{"compound": "MgAl₂S₂Se₂", "space_group": "I4₁md", "system": "neutral Al vacancy, 28-atom supercell", "method": "LDA", "theoretical widest gap near the Fermi level [eV]": 1.387, "theoretical gap between filled and empty levels [eV]": 0.000}
{"compound": "M'-YTaO4", "space_group": "P2/c", "system": "neutral Ta interstitial, 24-atom cell", "method": "revPBE", "theoretical widest gap near the Fermi level [eV]": 2.507, "theoretical gap between filled and empty levels [eV]": 0.126, "expt.": "undoped YTaO4 (P2/c): band gap = 5.1 eV (powder, absorption edge and luminescence excitation)"}
{"compound": "hexagonal sodium antimonide", "method": "PBEsol+D3(BJ)", "theoretical widest gap near the Fermi level [eV]": 0.411, "theoretical gap between filled and empty levels [eV]": 0.411, "expt.": "band gap = 1.1 eV (α)"}
{"compound": "ScPb2TaO6", "space_group": "Amm2", "method": "SCAN", "theoretical widest gap near the Fermi level [eV]": 3.141, "theoretical gap between filled and empty levels [eV]": 3.141}
{"compound": "ordered Hf₀.₇₅Zr₀.₂₅O₂", "space_group": "I-42m", "method": "HSE06@PBE", "theoretical widest gap near the Fermi level [eV]": 6.403, "theoretical gap between filled and empty levels [eV]": 6.403}
{"compound": "Ba₂SrTi₃O₉", "space_group": "Pm", "system": "Ti-site Sc (site 1 of 2), site fraction 1/6", "method": "r2SCAN", "theoretical widest gap near the Fermi level [eV]": 2.523, "theoretical gap between filled and empty levels [eV]": 0.000}
{"compound": "TiSiC₂", "space_group": "P3m1", "method": "PBEsol", "theoretical widest gap near the Fermi level [eV]": 0.761, "theoretical gap between filled and empty levels [eV]": 0.761}
{"compound": "W3MoS4Se4", "space_group": "P3m1", "system": "neutral Se vacancy (site 2 of 4), 36-atom cell", "method": "PBE+D3(BJ)", "theoretical widest gap near the Fermi level [eV]": 0.290, "theoretical gap between filled and empty levels [eV]": 0.265}
{"compound": "Ta₃VO₁₀", "space_group": "Amm2", "system": "Ta-site Hf (site 3 of 3), site fraction 1/9", "method": "HSE06", "theoretical widest gap near the Fermi level [eV]": 2.202, "theoretical gap between filled and empty levels [eV]": 0.957, "net spin moment of the cell [μB]": 1, "largest spin moment on one atom [μB]": 0.261}
{"compound": "cesium tetrabromoaluminate (CsAlBr₄)", "space_group": "Pnma", "method": "PBEsol", "theoretical widest gap near the Fermi level [eV]": 4.188, "theoretical gap between filled and empty levels [eV]": 4.188}
{"compound": "GeSi3O8", "space_group": "Cmmm", "method": "B3LYP", "theoretical widest gap near the Fermi level [eV]": 6.044, "theoretical gap between filled and empty levels [eV]": 6.044}
{"compound": "ordered Sn₀.₅Si₀.₅O₂", "space_group": "P-42₁m", "method": "LDA", "theoretical widest gap near the Fermi level [eV]": 1.710, "theoretical gap between filled and empty levels [eV]": 1.710}
{"compound": "Cd3SeS2", "space_group": "Imm2", "method": "PBE0@PBE", "theoretical widest gap near the Fermi level [eV]": 2.528, "theoretical gap between filled and empty levels [eV]": 2.528}
{"compound": "ZnN₂O₆", "space_group": "Pa-3", "method": "HSE06@PBE", "theoretical widest gap near the Fermi level [eV]": 5.543, "theoretical gap between filled and empty levels [eV]": 5.543}
{"compound": "stishovite (SiO2)", "space_group": "P42/mnm", "system": "Ge substituting for Si, 1 in 8", "method": "HSE06@PBE", "theoretical widest gap near the Fermi level [eV]": 6.681, "theoretical gap between filled and empty levels [eV]": 6.681, "expt.": "undoped SiO2 (P42/mnm): optical gap = 8.75 eV (single crystal, 290 K, optical absorption threshold)"}
{"compound": "W₂SSe₂Te", "space_group": "P3m1", "method": "rev-vdW-DF2", "theoretical widest gap near the Fermi level [eV]": 0.630, "theoretical gap between filled and empty levels [eV]": 0.630}
{"compound": "ScYO₃", "space_group": "R3c", "system": "neutral Sc-on-Y antisite defect, 30-atom supercell", "method": "HSEsol", "theoretical widest gap near the Fermi level [eV]": 6.071, "theoretical gap between filled and empty levels [eV]": 6.071, "expt.": "ScYO3 (amorphous): band gap = 6.0 eV (film)"}
{"compound": "Li₂MnO₂", "space_group": "P-3m1", "method": "PBE", "theoretical widest gap near the Fermi level [eV]": 1.061, "theoretical gap between filled and empty levels [eV]": 1.061}
{"compound": "CdHg2Te3", "space_group": "C2", "method": "optB86b-vdW", "theoretical widest gap near the Fermi level [eV]": 0.748, "theoretical gap between filled and empty levels [eV]": 0.748}
{"compound": "Al2B3N5", "space_group": "C2", "system": "neutral N vacancy (site 2 of 3), 30-atom cell", "method": "PBE0@PBE", "theoretical widest gap near the Fermi level [eV]": 2.252, "theoretical gap between filled and empty levels [eV]": 1.863, "net spin moment of the cell [μB]": 1, "largest spin moment on one atom [μB]": 0.076}
{"compound": "BiSbSe₂Te", "system": "sheet", "method": "HSE03", "theoretical widest gap near the Fermi level [eV]": 1.199, "theoretical gap between filled and empty levels [eV]": 1.199}
{"compound": "WSeTe", "space_group": "P6₃mc", "method": "HSE06@PBE", "theoretical widest gap near the Fermi level [eV]": 1.181, "theoretical gap between filled and empty levels [eV]": 1.181}
{"compound": "Ruddlesden–Popper Sr3Ti2O7", "space_group": "I4/mmm", "system": "neutral Ti vacancy, 24-atom cell", "method": "PBEsol+U", "theoretical widest gap near the Fermi level [eV]": 1.843, "theoretical gap between filled and empty levels [eV]": 0.000, "expt.": "undoped Sr3Ti2O7 (I4/mmm): band gap = 3.44 eV (powder, 295 K, diffuse reflectance)"}
{"compound": "In₅AlN₆", "space_group": "P3m1", "system": "neutral N vacancy (site 1 of 6), 36-atom supercell", "method": "PBE", "theoretical widest gap near the Fermi level [eV]": 0.306, "theoretical gap between filled and empty levels [eV]": 0.000}